Calculated properties

Q: What does SevenNet-0 (machine-learned potential) give for BaCeAuTe₃ [Cmcm] (remark: without LO-TO splitting)?
A: The ω_max(Γ) is 123 cm⁻¹.

Task: estimate the HSE result for Pb₄CdS₃Se₂ [R3m].
Answer: cell parameter a 4.203 Å, unit-cell parameter c 51.49 Å, density 7.558 g/cc, mean nearest-neighbour distance 2.938 Å, d_min(Cd–first shell) 2.809 Å and maximum first-shell bond length around cadmium 2.880 Å

Q: What does PBEsol+DMFT give for Y₂TiCoSi₂ [P4̄m2]?
A: The largest long-lived d-shell local moment in the paramagnetic state is 0.308 μ_B, the max. d-shell μ_inst is 1.628 μ_B and the quasiparticle mass enhancement is 1.155.

Q: What does PET-OMAD-S+D3(BJ) (machine-learned potential) give for monoclinic benzene (C₆H₆) (P = 1 GPa)?
A: The volume per atom is 8.1 Å³/atom.
When C6H6 (P21/c) at ambient pressure is measured, the volume is 8.31 Å³/atom (120 K, diffraction).

Q: What does HSE give for aluminum diboride [P6/mmm] (under +3.6% shear between [112̄0] and [11̄00])?
A: The average DOS within approximately ±0.2 eV of the Fermi level is 0.107 states/eV per atom.

Q: What does r²SCAN give for Cd4GeSiO8 [P2/m]?
A: The volume per atom is 11.2 Å³/atom.

Q: What does GGA-PBEsol give for Cu₃SbTe₄ [Pmm2] (Aem2 configuration)?
A: The average DOS within approximately ±0.4 eV of the Fermi level is 0.475 states/eV per atom and the energy relative to the I4̄2m ordering is 38.52 meV atom⁻¹.

Q: What does MACE-MPA-0 (machine-learned potential) give for monoclinic gallium oxide?
A: The volume per atom is 10.9 Å³/atom.
Experiment gives it a volume of 10.44 Å³/atom (273 K, diffraction).

Q: What does HSE give for Hf₃AlC [Cmcm]?
A: The calculated energy gap is 0.00 eV.

Q: What does r²SCAN give for Ti₂GeN [R3̄m]?
A: The volume per atom is 13.0 Å³/atom.

Q: What does r²SCAN give for Na2MgH4 [I4/mmm]?
A: The C33 is 62.07 GPa, the C44 is 26.71 GPa, the Hill-averaged Poisson ratio is 0.192, the polycrystalline longitudinal elastic wave velocity v_l is 6.796 km s⁻¹, the transverse wave speed c_T in a polycrystalline solid is 4.197 km s⁻¹ and the Debye temperature Θ_D from the average sound velocity is 598.2 K.

Q: What does r²SCAN give for Mg2Au3Ag4 [C2/m] (at 20 GPa)?
A: The cell parameter a is 8.963 Å, the cell length b is 3.912 Å, the unit-cell parameter c is 8.325 Å, the density is 13.00 g/cc, the mean nearest-neighbour distance is 2.727 Å and the d_min(Au–first shell) is 2.715 Å.

Q: What does HSE give for ZrPd [P4/nmm]?
A: The calculated energy gap is 0.00 eV.

Task: estimate the SevenNet-0 (machine-learned potential) result for SrAg₄Zn [P6̄m2] ((0001) in-plane biaxial strain of +3%, no out-of-plane cell relaxation).
Answer: energy relative to the unstrained structure 13.01 meV atom⁻¹ and mean biaxial stress (tension positive) 2.928 GPa

Task: estimate the r2SCAN+rVV10 result for NiAg₂Cu₂Al₅ [Cm].
Answer: average DOS within approximately ±0.2 eV of the Fermi level 0.229 states/eV per atom

Task: estimate the r²SCAN result for WNi4Al3 [I4/mmm] (+1% uniaxial strain along [001]).
Answer: average DOS within approximately ±0.2 eV of the Fermi level 0.519 states/eV per atom, energy relative to the unstrained structure 0.558 meV atom⁻¹ and uniaxial tensile stress (negative in compression) 1.282 GPa